Computed values

With HSE06, we obtain for Mn4Co5 (space group I4/mmm) (+1.2% uniaxial strain along [100]) a calculated band gap of 0.0 eV. With HSE06, we obtain for Ba2Au3Sn4As (space group P-4m2, No. 115) a density of states within about 0.2 eV of the Fermi level of 0.352 states/eV per atom. Calculations on RbMgAgTe2 (space group I-4m2, No. 119) with PBEsol (remark: without LO-TO splitting) yield a top optical phonon of 256 cm-1. With r²SCAN, we obtain for ScBi3Ru2O9 (space group C2/m, No. 12) (at 5 GPa) a longest distance from Bi to its first shell of neighbours of 3.045 Å and a change in volume of -3.094 %. Calculations on CoPd2CuSn4 (space group P3m1, No. 156) with r²SCAN yield an energy of formation of -0.2 eV/atom. Calculations on CdIn4Se7 (space group C2/c, No. 15) with r²SCAN yield a density of 5.032 g/cm³, a mean distance to the nearest neighbour of 2.589 Å, a lattice constant a of 17.27 Å, a lattice constant b of 11.78 Å, a lattice constant c of 7.463 Å and a β of the conventional cell of 102.2 °. Calculations on Cs2NiF5 (space group P4/mmm) with PBEsol yield a volume of 20 Å³/atom. Calculations on Ni2Cu2In5Bi (space group P3m1, No. 156) with PBEsol yield a volume of 19 Å³/atom. Calculations on NbPt2Al5 (space group I4/mmm, No. 139) with PBEsol yield an elastic constant C33 of 236.4 GPa, an elastic constant C44 of 87.28 GPa, a Poisson's ratio (Hill average) of 0.300, a longitudinal speed of sound in a polycrystal of 5.268 km/s, a transverse speed of sound in a polycrystal of 2.815 km/s and an elastic Debye temperature of 378.0 K. Calculations on FeRh2Al3 (space group P4/mmm) with MACE-MPA-0 (machine-learned potential) yield a shear modulus (Hill average) of 117.0 GPa, a Young's modulus (Hill average) of 292.0 GPa, an elastic constant C11 of 323.1 GPa, an elastic constant C12 of 119.3 GPa, an elastic constant C13 of 127.3 GPa and an elastic constant C33 of 344.9 GPa. With PET-OMAD-S (machine-learned potential), we obtain for In2Al6P5As3 (space group P3m1, No. 156) a volume of 23 Å³/atom. With AM05, we obtain for MgAg2TiSe4 (space group I-4, No. 82) a calculated smallest direct gap of 1.385 eV. With r²SCAN, we obtain for MgZn7Te8 (space group I-42m, No. 121) a calculated band gap of 1.9 eV. With r²SCAN, we obtain for Y4AsSb3 (space group Cmmm) a volume of 29 Å³/atom. In the lab, SrCuSeF (P4/nmm) shows a volume of 18.25 Å³/atom (diffraction). With SevenNet-0 (machine-learned potential), we obtain for SrCuSeF (space group P4/nmm, No. 129) a volume of 19 Å³/atom. With PBEsol, we obtain for Zr3Ir2RhIn3 (space group P-62m, No. 189) (on the lattice of Zr3Ir2RhAl3) a density of states within about 0.2 eV of the Fermi level of 0.516 states/eV per atom. Calculations on InCuFe2S4 (space group I-42m, No. 121) with r²SCAN yield a net moment of 0.0 μB/atom. Calculations on Cs2PbTe2 (space group Ibam, No. 72) (+2.4% biaxial strain in the (001) plane) with PET-MAD-S 1.6 (machine-learned potential) yield an energy relative to the unstrained cell of 5.009 meV/atom and a mean in-plane stress, positive in tension of 0.602 GPa. Calculations on YAgMo2O8 (space group P-3m1, No. 164) with HSE06 yield a calculated band gap of 5.1 eV. With MACE-MPA-0 (machine-learned potential), we obtain for Zn3Hg3Se5Te (space group P3m1, No. 156) a bulk modulus of 44 GPa. Calculations on ZrSi5Ge6 (space group P3m1) with LDA yield a density of states within about 0.4 eV of the Fermi level of 0.294 states/eV per atom. With r²SCAN, we obtain for URuSb2 (space group P4/nmm) a density of states within about 0.2 eV of the Fermi level of 0.659 states/eV per atom, a spin polarisation near the Fermi level of 34.81 % and a largest spin moment on one atom of 2.301 μB. With MACE-MPA-0 (machine-learned potential), we obtain for Fe2AsCl (space group R3m) a volume of 17 Å³/atom. With HSE06+BSE, we obtain for Cd2PbSe2Te (space group P3m1) (on the lattice of Cd2HgSe2Te) a median energy of the optical transitions of 3.859 eV.